Computed values

MoPd₆Zn (No. 123)
functional: r²SCAN
formation energy: -0.23 eV atom⁻¹

B₄V₃ (No. 71)
functional: PET-OMAD-S (machine-learned potential)
mean atomic volume: 8.3 Å^3/atom
expt.: volume 8.62 Å³/atom (295 K, diffraction)

AlTa₂Zn (No. 139)
functional: DFT-LDA
lowest Γ-point phonon frequency excluding acoustic modes (imaginary reported as negative): 109.7 cm^-1

K2CdSnCl6 (R-3)
functional: HISS+SOC
θD^el: 190.8 K

BeGeP₂ (No. 122)
functional: r²SCAN
bulk modulus K: 91 GPa

Hf₂InO (No. 160)
functional: r²SCAN
mass density: 12.12 g cm⁻³
nearest-neighbor distance averaged over all atoms: 2.508 Å
unit-cell parameter a: 3.124 Å
average distance from the O site to its 6 nearest neighbors: 2.319 Å

VS₂ (vanadium(IV) sulfide) (No. 166), +0.8% (0001) biaxial strain
functional: LDA (VWN)
D(E) averaged from about 0.2 eV below to about 0.2 eV above EF: 0.769 states/eV per atom
⟨vF⟩: 2.885 10⁵ m/s
max. atomic spin moment ms: 0.000 μ_B

Ag₂SrY (No. 123)
functional: HSE
calculated Eg: 0.00 eV

ordered Sn₀.₅Ge₀.₅ (No. 186), ε_[0001] = +0.5%, uniaxial
functional: DFT-LDA
D(E) averaged from about 0.2 eV below to about 0.2 eV above EF: 0.050 states/eV per atom

HfZrSn2As2 (P4mm)
functional: GGA-PBEsol
remark: without LO-TO splitting
highest phonon wavenumber at q = 0 (without LO–TO splitting): 232 cm^-1

CGe₂Pb₂Sn₃ (No. 160)
functional: HSE
calculated Eg: 0.00 eV

InNi₄Sb (No. 12)
functional: DFT-LDA
mean atomic volume: 13.2 Å^3/atom

rock-salt TiN (Fm-3m)
functional: MEAM (force field)
mean atomic volume: 9.6 Å^3/atom
expt.: volume 9.51 Å³/atom (diffraction)

LaOPZn (No. 166)
functional: r²SCAN
static dielectric constant κ: 19.6

As₂Se₄Sn (No. 166)
functional: rVV10
formation energy: -0.19 eV atom⁻¹

SrMg2P2 (P-3m1)
functional: DFT-LDA
remark: doubtful: it includes the strain energy of another functional's geometry
formation energy: -1.01 eV atom⁻¹